Calculated properties

Crystal & Space group & System & Functional & Remark & Result & measured \\
\hline
In3GaAs2Sb2 & P-4m2 & - & DFT (LDA) & doubtful: it includes the strain energy of another functional's geometry & formation energy -0.11 eV atom⁻¹ & - \\
tetragonal Zr$_{2}$LaKO$_{6}$ & P4/mmm, tetragonal & - & DFT-PBE & doubtful: it includes the strain energy of another functional's geometry & formation energy -3.28 eV atom⁻¹ & - \\
orthorhombic Ni$_{2}$CoFe & Pmma, orthorhombic & - & revPBE & - & calculated bandgap 0.00 eV & - \\
C5Si & P3m1 & -0.75% biaxial strain in the (0001) plane & DFT-PBEsol & - & lattice strain Δd/d$_{0}$ of the (0001) planes 0.152 % & - \\
triclinic CuH$_{4}$VO$_{4}$ & P$\bar{1}$, triclinic & - & rVV10 & without LO-TO splitting & ω$_{max}$(Γ) 3486 cm⁻¹ & - \\
Mn2Pt3Ni3 & P4mm & +2% uniaxial strain along [100] & DFT-PBEsol & - & net magnetic moment μ 1.14 Bohr magnetons per atom & - \\
WAsBr & - & sheet & DFT-PBEsol & - & work function φ 4.44 eV & - \\
marcasite-type RuSb$_{2}$ & - & biaxial ε$_{∥}$ = +1.2%, (001) plane & DFT-PBE & - & lowest Γ-point phonon frequency excluding acoustic modes (imaginary reported as negative) 84.95 cm⁻¹ & - \\
trigonal NbSeS & P$\bar{3}$m1, trigonal & - & rev-vdW-DF2 & - & atomic volume 20.7 A^3/atom & - \\
orthorhombic ordered Mg$_{0.75}$Cd$_{0.25}$F$_{2}$ & Cmmm, orthorhombic & [100] axis strained uniaxially by +4.5% & PBE0@PBE & - & calculated min. direct gap 8.041 eV & - \\
orthorhombic VMnO$_{4}$ & Cmmm, orthorhombic & biaxial ε$_{∥}$ = -2%, (001) plane & PET-OMat-S (machine-learned potential) & - & elastic strain energy 8.240 meV atom⁻¹; average in-plane stress (tensile positive) -6.861 GPa & - \\
orthorhombic InPd$_{2}$Sb & Pmma, orthorhombic & biaxial ε$_{∥}$ = +2%, (010) plane & DFT-PBEsol & - & near-Fermi-level density of states (DOS, window half-width ≈ 0.2 eV) 0.503 states/eV per atom & - \\
monoclinic SnZnSi$_{2}$O$_{7}$ & C2, monoclinic & - & DFT-r2SCAN & - & calculated min. direct gap 4.094 eV & - \\
NbS$_{2}$ & - & freestanding sheet & DFT-PBEsol & - & work function φ 5.30 eV & - \\
hexagonal ordered GaSe$_{0.5}$S$_{0.5}$ & P$\bar{6}$m2, hexagonal & - & PBE+D3(BJ) & - & unit cell dimension a 3.680 Å; cell parameter along the c axis 15.67 Å; ρ$_{calc}$ 4.526 g/cm^3; average nearest-neighbor distance 2.406 Å; shortest Se–neighbor distance in the first coordination shell 2.450 Å; largest Se–ligand distance in the first coordination shell 2.450 Å & - \\
Zn2NCl & P3m1 & - & PBE+D3(BJ) & - & lowest Γ-point phonon frequency excluding acoustic modes (imaginary reported as negative) 71.95 cm⁻¹ & - \\
TaNb2CN2 & Imm2 & +3% biaxial strain in the (001) plane & MACE-MPA-0 (machine-learned potential) & - & atomic volume 11.5 A^3/atom & - \\
HfSnP2I2 & Pm & -3% biaxial strain in the (100) plane & PBE+D3(BJ) & - & atomic volume 26.7 A^3/atom & - \\
trigonal VTi$_{2}$CN$_{2}$ & P$\bar{3}$m1, trigonal & +1.6% uniaxial deformation along [0001], cell otherwise fixed & PET-MAD-S 1.6 (machine-learned potential) & - & elastic strain energy 3.277 meV atom⁻¹; axial stress under uniaxial loading (tensile positive) 6.891 GPa & - \\
trigonal Be$_{2}$MgN$_{2}$ & P$\bar{3}$m1, trigonal & - & PBEsol+D3 & - & shear modulus (VRH average) 190.9 GPa; Hill-averaged Young's modulus 435.2 GPa; elastic constant C$_{11}$ 454.5 GPa; elastic constant C$_{12}$ 65.55 GPa; elastic constant C$_{13}$ 79.01 GPa & - \\
Si5C4Sn & R3m & - & DFT (LDA) & - & calculated bandgap 0.00 eV & - \\
columbite Nb$_{2}$CaO$_{6}$ & - & - & PBE0@PBE & - & calculated min. direct gap 6.459 eV & - \\
rhombohedral Sc$_{5}$BN$_{6}$ & R32, rhombohedral & - & DFT-r2SCAN & - & electron effective mass m* 1.05 m_e & - \\
tetragonal TiTaC$_{2}$ & P4/mmm, tetragonal & - & DFT-r2SCAN & doubtful: it includes the strain energy of another functional's geometry & formation energy -0.95 eV atom⁻¹ & - \\
cubic HfSrO$_{3}$ & - & - & DFT-r2SCAN & doubtful & average nearest-neighbor distance 2.223 Å; mean bond length between the Hf site and its 6 nearest neighbours 2.053 Å & - \\
CsRbPb2I6 & P4/mmm & - & DFT-PBE & - & calculated bandgap 1.28 eV & - \\
tetragonal TiNbSr$_{2}$O$_{6}$ & P4/mmm, tetragonal & [001] axis strained uniaxially by +1% & PET-OMAD-S (machine-learned potential) & - & elastic strain energy 1.105 meV atom⁻¹; axial stress under uniaxial loading (tensile positive) 2.848 GPa & - \\
wurtzite CdS & P6$_{3}$mc, hexagonal & [11$\bar{2}$0] axis strained uniaxially by -2.4% & WC & - & calculated bandgap 1.19 eV & unstrained CdS (P63mc): band gap = 2.42 eV \\
MgGaAlO4 & Imma & +1.5% biaxial strain in the (001) plane & DFT-PBEsol & - & atomic volume 10.1 A^3/atom & - \\
trigonal ZrSi$_{3}$C$_{2}$Ge$_{2}$ & P3m1, trigonal & under 15 GPa & SevenNet-0 (machine-learned potential) & - & atomic volume 13.7 A^3/atom & - \\
rhombohedral Nb$_{2}$Zr$_{2}$HfN$_{5}$ & R3m, rhombohedral & [0001] axis strained uniaxially by -0.5% & DFT-r2SCAN & - & atomic volume 11.4 A^3/atom & - \\
TaSbO5 & I4mm & at 3 GPa & HSE06@PBE & - & calculated bandgap 3.86 eV & - \\